Simulation summary

In4S5Se (space group C2), +0.8% biaxial strain in the (010) plane by SevenNet-0+D3(BJ) (machine-learned potential) → V/N 23 Å³/atom
In3GaSe4 (space group I-42m), -0.5% (001) biaxial strain by CHGNet 0.3.0 (machine-learned potential) → V/N 28 Å³/atom
ZrVO4 (space group Pmc21), no spin by r2SCAN → V/N 17 Å³/atom
NaI (space group Fm-3m), -1% biaxial strain in the (111) plane by PET-OMAD-S+D3(BJ) (machine-learned potential) → V/N 30 Å³/atom; vs observed: unstrained NaI (Fm-3m): volume = 33.90 Å³/atom (diffraction)
halite (NaCl) by PBEsol → V/N 22 Å³/atom; vs observed: volume = 22.43 Å³/atom (diffraction)
TiMoN2 (space group R-3m) by r2SCAN → V/N 10 Å³/atom
BaCaTiO4 (space group I4mm) by PBEsol → V/N 14 Å³/atom
Cs2SnI6 (space group Fm-3m), -1% biaxial strain in the (110) plane by r2SCAN+D3(BJ)-ATM → V/N 44 Å³/atom; vs observed: unstrained Cs2SnI6 (Fm-3m): volume = 43.67 Å³/atom (293 K, diffraction)
cubic perovskite BaZrO3, under uniaxial strain of -2.4% in the [111] direction by PBEsol → V/N 15 Å³/atom; vs observed: unstrained BaZrO3 (Pm-3m): volume = 14.73 Å³/atom (diffraction)
zinc-blende SiGe (space group F-43m), -0.8% biaxial strain in the (001) plane by GFN1-xTB (tight binding) → V/N 23 Å³/atom
Sn3Zn2O5 (space group I4/mmm) by PBEsol → V/N 15 Å³/atom
Cd3In (space group Immm), -0.8% uniaxial strain along [100] by PBEsol → V/N 22 Å³/atom
WGeSi (space group Cm) by MACE-MPA-0 (machine-learned potential) → V/N 14 Å³/atom
WRu4Ir (space group Amm2), under uniaxial strain of -3.6% in the [100] direction by PET-OMat-S (machine-learned potential) → V/N 14 Å³/atom
TaC (space group P63mc) by PBE → V/N 14 Å³/atom; vs observed: TaC (Fm-3m): volume = 11.04 Å³/atom (diffraction)
Ge2Sb2Se5 (space group Cm) by MACE-MPA-0 (machine-learned potential) → V/N 28 Å³/atom